When Ti6CSb2N in Fm-3m is calculated with DFT-PBE, the magnetic moment per atom is 0.36 μ_B/atom.
When CoAg2Ba2O2Se2 in I4/mmm is calculated with DFT (r2SCAN), the largest atom-resolved magnetic moment is 2.44 μ_B and the saturation magnetisation μ_0M_s is 0.00 T. When it is measured, the ordered moment is 3.97 μB (for Co, 5 K, powder neutron diffraction).
When Pt2CoFe in I4/mmm is calculated with r2SCAN+rVV10, the heat of formation is -0.29 eV per atom.
We ran DFT-PBE on Bi2HoO4I in P4/mmm (remark: 4f moments left out) and found that its magnetic moment per atom is 0.00 μ_B/atom.
When IrCoMnSi in P42/mmc is calculated with DFT (r2SCAN), the heat of formation is -0.53 eV per atom.
We ran DFT (r2SCAN) on Zn11Ni6La2 in R32 and found that its heat of formation is -0.29 eV per atom.
When Li10Mn8Ni9Ge9 in I-4m2 is calculated with DFT (r2SCAN), the average volume per atom is 12.3 Å3/atom.
We ran r2SCAN+D4 on ordered PSe0.5S0.5 in Cc and found that its magnetic moment per atom is 0.00 μ_B/atom.
When BeNb2GdB5 in P63/mmc is calculated with DFT (r2SCAN), the largest atom-resolved magnetic moment is 7.00 μ_B, the saturation magnetisation μ_0M_s is 0.87 T, the magnitude of the spin polarization at the Fermi level is 9 % and the energy change from FM to the most stable non-FM ordering is 0.0 meV per magnetic atom.
When InYRa2O5 in P21/m is calculated with DFT (r2SCAN), the average volume per atom is 18.7 Å3/atom.
We ran r2SCAN+rVV10 on Mn4ZnS5 in P3m1 and found that its heat of formation is -1.07 eV per atom.
When CuFeO5P in Pnma is calculated with DFT (r2SCAN), the magnetic moment per atom is 0.00 μ_B/atom.
When NaTmF4 in P4/nbm is calculated with DFT (r2SCAN) (remark: 4f moments left out), the magnetic moment per atom is 0.00 μ_B/atom.
We ran DFT (r2SCAN) on KU2O6 in P4/nmm and found that its heat of formation is -3.22 eV per atom.
When yttrium phosphate in F-43m is calculated with DD-r2SCANH with spin-orbit coupling, the theoretical bandgap is 9.35 eV. Experimentally, YPO4 (I41/amd) has an optical gap of 8.55 eV (powder, 7 K, exciton peak in VUV luminescence excitation spectrum).
When TlPtLi3 in R3m is calculated with DFT-PBEsol, the average volume per atom is 16.0 Å3/atom.
We ran r2SCAN+U on CeMgF6 in R-3 and found that its modulus of elasticity in shear is 17.5 GPa and its Young's modulus of elasticity is 31.3 GPa.
When RhLi2As in P4/nmm is calculated with DFT (r2SCAN) (remark: the magnetic order is undecided), the largest atom-resolved magnetic moment is 0.44 μ_B, the saturation magnetisation μ_0M_s is 0.00 T, the magnitude of the spin polarization at the Fermi level is 0.0 % and the energy change from FM to the most stable non-FM ordering is -4 meV per magnetic atom.
We ran DFT (r2SCAN) on Tl2Lu in I4/mmm and found that its largest atom-resolved magnetic moment is 0.17 μ_B, its saturation magnetisation μ_0M_s is 0.05 T, its magnitude of the spin polarization at the Fermi level is 19 % and its energy change from FM to the most stable non-FM ordering is 12 meV per magnetic atom.
We ran DFT (r2SCAN) on CaGeSiO5 in C2/c and found that its magnetic moment per atom is 0.00 μ_B/atom.
We ran DFT-PBE on V5C3As2 in R-3m and found that its heat of formation is -0.51 eV per atom.
When PdFe2BaO5 in Pmma is calculated with r2SCAN+U, the average volume per atom is 15.8 Å3/atom.
We ran hybrid DFT (HSE06) on Pb3GeO5 in P1 and found that its theoretical bandgap is 3.30 eV.
We ran DFT (r2SCAN) on U3Ir2Si4 in C2/m and found that its magnetic moment per atom is 0.00 μ_B/atom.
When NbLiNa2F6 in P21/c is calculated with DFT (r2SCAN), the heat of formation is -3.02 eV per atom.
We ran hybrid DFT (HSE06) on KBS2O8 in P1 and found that its heat of formation is -1.70 eV per atom.
We ran r2SCAN+rVV10 on Au3Tl2Te2 in R-3m and found that its crystal density is 10.97 g/cm^3, its formation energy ΔEcp relative to the most competing phases is 51 meV per atom, its E_coh is 3.15 eV per atom and its total DOS at the Fermi energy is 0.22 per eV per atom.
When V4O5 in I4/m is calculated with DFT (r2SCAN), the heat of formation is -2.50 eV per atom.
We ran r2SCAN+rVV10 on BCl3 in P63/m (no spin) and found that its theoretical direct band gap is 5.34 eV.
When Sr3SnSe4 in R3m (gap: HSE06, wavelength: 589, thickness: 500) is calculated with r2SCAN+rVV10 with independent particles and HSE06's gap, where absorption reaches 1 per μm, the photon energy at which the absorption coefficient reaches 1 μm⁻¹ is 1.36 eV.
We ran DFT-PBEsol on Ni9Mg2La in R-3m and found that its crystal density is 7.52 g/cm^3 and its total DOS at the Fermi energy is 1.24 per eV per atom. When Ni9Mg2La (R-3m) is measured, the density is 7.11 g/cm³.
When RuScP in P-62m is calculated with DFT-PBE, the heat of formation is -1.20 eV per atom.